Formula, Symmetry, Case, Functional, Remark, Result, experimental value
PdNi2In, "I-4m2, #119", -, hybrid DFT (HSE06), -, N(E) within ~0.2 eV of EF 0.474 states/eV per atom; average Fermi velocity 5.294 10⁵ m/s, -
Ag2PdF3Br, Amm2, -, rMGGAC, -, direction-averaged hole mass mh (harmonic mean) 1.745 m₀, -
CdSnO2, "Pmm2, #25", at p = 16 GPa, HSE06+D3(BJ), -, calculated band gap Eg 0.0 eV, -
LaPtIn4Ga2, "P4/mmm, #123", "(001) biaxial strain, ε = +3%", DFT (r2SCAN), -, atomic volume 24 Å^3/atom, -
TiRu2MoN4, "P3m1, #156", -, BLYP, doubtful: it includes the strain energy of another functional's geometry, formation energy -0.2 eV per atom, -
ZrAgGe2, P4/nmm, -, hybrid DFT (HSE06), -, N(E) within ~0.2 eV of EF 0.390 states/eV per atom; Hill-averaged shear modulus GH 66.86 GPa; Young's modulus E in the Hill approximation 168.3 GPa; elastic modulus C11 195.8 GPa; elastic modulus C12 100.9 GPa; elastic modulus C13 74.85 GPa, -
sodium bismuth sulfide, "Pm, #6", -, DFT (r2SCAN), -, calculated band gap Eg 1.4 eV, "NaBiS2 (alloy, Fm-3m): band gap = 1.4 eV (nanostructure, optical absorption)"
Mg2Ni3Si, "R-3m, #166", -, DFT-LDA, -, N(E) within ~0.2 eV of EF 0.387 states/eV per atom, -
NiSi, Pmmn, +1.8% shear strain between [010] and [100], optB86b-vdW, -, calculated band gap Eg 0.0 eV, "unstrained NiSi (Pnma): band gap = 0 eV (a metal, no gap)"
Cs2LiNF6, "Fm-3m, #225", at p = 3 GPa, WC, doubtful, direction-averaged hole mass mh (harmonic mean) 3.709 m₀, -
sodium diselenide, "Cmce, #64", -, WC, -, direction-averaged hole mass mh (harmonic mean) 0.914 m₀, -
BaHfNb2O8, "P-3m1, #164", -, DFT (PBEsol), -, min. optical phonon freq. at Γ (imag. as negative) -48.43 cm^-1, -